Computed values

trigonal HfCdN₂ (P3m1) by SCAN+rVV10 => ΔHf -1.04 eV per atom
tetragonal ScKTe₄ (P4/nbm) by LDA+U (remark: without LO-TO splitting) => ω_max(Γ) 211 cm^-1
tetragonal WUN₄ (P4/mmm) by HSE12 => V/N 10.6 Å³/atom
monoclinic C₂₂H₁₄N₂ (P2₁/c), at 2 gigapascals by rVV10 => V/N 8.3 Å³/atom; vs lab value: C22H14N2 (P21/c) at ambient pressure: volume 9.59 Å³/atom (293 K, diffraction)